First-principles data

r2SCAN run on RbEuAs2O7 (space group R3, no. 146) finished: cell volume per atom = 18.4 Å³ per atom
r²SCAN+rVV10 run on Tl2Ag2ZrTe4 (space group C222, no. 21) finished: calculated band gap = 1.15 eV
PBE run on scheelite NaReO4 finished: bulk modulus = 23 GPa
r2SCAN run on LiB3O5 (space group P212121, no. 19) finished: cell volume per atom = 7.4 Å³ per atom [measured: LiB3O5 (Pna21): volume = 9.11 Å³/atom (198 K, diffraction)]